First-principles data

ordered PbZr$_{0.5}$Ti$_{0.5}$Se$_{3}$ in Cm, no. 8 by DFT-PBEsol (remark: without LO-TO splitting) => highest phonon wavenumber at q = 0 (without LO–TO splitting) 346 cm-1
ordered Ga$_{0.5}$Al$_{0.5}$N in P3m1, no. 156 by optB88-vdW => V/N 11.3 A^3/atom
Al$_{2}$O$_{6}$SnSr in P-3m1, no. 164 by DFT-PBE => V/N 12.4 A^3/atom
AgCo$_{2}$Ru in P3m1, no. 156 by DFT-PBE => ω$_{p}$ ∥ c 3.568 eV, orientationally averaged ρλ figure of merit 8.255 10⁻¹⁶ Ω m², basal-plane ρλ 6.577 10⁻¹⁶ Ω m², ρ × λ parallel to the c axis 16.86 10⁻¹⁶ Ω m²
Al$_{7}$Co$_{4}$Cu$_{3}$ in P3m1, no. 156 by DFT-PBEsol => magnetization M 0.21 Bohr magnetons per atom
BrCsGeI$_{2}$ in Pmmm, no. 47, at 1 gigapascals by HSEsol => theoretical VBM–CBM gap 1.99 eV
B2 AuZn in Pm-3m by DFT-r2SCAN => electronic DOS in a window of about ±0.2 eV centered on the Fermi energy 0.223 states/eV per atom, average Fermi velocity 15.50 10⁵ m/s, isotropic shear modulus μ (Hill approximation) 21.83 GPa, polycrystalline Young's modulus (Hill) 62.16 GPa, C11 142.0 GPa, C12 132.6 GPa [measured: C11 141.8 GPa (single crystal, ultrasonic pulse echo), C12 133.9 GPa (single crystal, experiment)]
Cu$_{2}$FeSe$_{4}$Ti in I-42m, no. 121 by r2SCAN+rVV10 => magnetization M 0.00 Bohr magnetons per atom
Co$_{3}$HfP$_{2}$ in P6/mmm, no. 191 by DFT (LDA) => electronic DOS in a window of about ±0.2 eV centered on the Fermi energy 0.954 states/eV per atom, spin polarization P close to the Fermi level 18.11 %, highest spin magnetic moment among all atomic sites 0.203 μ_B
FeLiMn$_{2}$O$_{6}$ in R3, no. 146 by DFT-PBEsol => formation energy -1.75 eV/atom
CaO$_{9}$Pb$_{2}$Zr$_{3}$ in P4mm, no. 99, (001) plane strained biaxially by -1.5% by PET-MAD-S 1.6 (machine-learned potential) => V/N 14.3 A^3/atom
Zn4Te3S in Cm by DFT-PBEsol => directionally averaged hole effective mass (harmonic mean) 0.229 m_e